DFT results

1. ordered Sc₀.₅In₀.₅N (R3̄m, #166), (112̄0) slab, 14.8-Å-thick slab: DFT-r2SCAN CBM depth below vacuum 3.49 eV
2. Al₂Ga₂AsSb₃ (R3m, #160): DFT-PBEsol cell parameter a 4.268 Å, lattice parameter c 41.86 Å
3. In2Al3Sb5 (Cm), neutral Sb interstitial, 30-atom cell, from the pure elements: PET-OMat-S (machine-learned potential) formation enthalpy 2.44 eV
4. Ni₂Ti₂GeSi (P2₁/m, #11), (010) slab, 7.3-Å-thick slab: DFT-r2SCAN surface formation energy 2.54 J m⁻²
5. Sn₃GeSi₂N₈ (C2, #5): DFT-PBE cell parameter a 9.864 Å, lattice constant b 7.200 Å, lattice parameter c 6.854 Å
6. CuZrSiAs (P4/nmm, #129): PET-OMAD-S (machine-learned potential) ΔEf -0.69 eV per atom
7. MoTaS₂Se₂ (R3m, #160), antimony dopant on a selenium site (next to 3 Mo), substituted fraction x = 1/8: PBE+D3(BJ) cell parameter a 3.309 Å, lattice parameter c 36.07 Å, avg. dopant–NN distance (3 neighbors) 2.756 Å, relative variation of the volume per atom 0.244 %
8. tetragonal magnesium hydride, (100) slab, 6.8-Å-thick slab: DFT-PBE ionisation energy 5.96 eV
9. titanium monosilicide (Cmmm, #65), (010) slab, 6.3-Å-thick slab: DFT-r2SCAN surface formation energy 1.16 J m⁻²
10. Ta4Pt4S11ClSe4 (P3m1): optB88-vdW density of states N(E) averaged over approximately EF ± 0.4 eV 0.441 states/eV per atom
11. ordered Zr₀.₅Ti₀.₅Si₂ (F222, #22), (110) slab, 6.4-Å-thick slab: DFT-PBEsol work function Φ 4.04 eV
12. Re (P63/mmc), (0001) surface, 11.2 Å film: SevenNet-0 (machine-learned potential) surface formation energy 2.19 J m⁻²
13. MoWS₂Se₂ (Pm, #6), 2D sheet, 1L: HSE06@PBE calculated direct band gap 2.101 eV [observed: MoWS2Se2 (alloy, P63/mmc): optical gap 1.74 eV (nanostructure, UV-Vis absorbance)]
14. In3Ga3Al4Sb10 (Pm): r²SCAN+D3(BJ) (remark: doubtful: it includes the strain energy of another functional's geometry) energy of mixing ΔE_mix (reference states: Ga₃Al₂Sb₅ and In₃Al₂Sb₅, both in space group Cm) 4.281 meV per atom
15. wurtzite aluminum phosphide: DFT-PBE atomic volume 20.9 Å³/atom
16. ordered Sn₀.₂₅Si₀.₂₅Ge₀.₅ (Imm2, #44): DFT-PBEsol (remark: doubtful: it includes the strain energy of another functional's geometry) ΔEf 0.08 eV per atom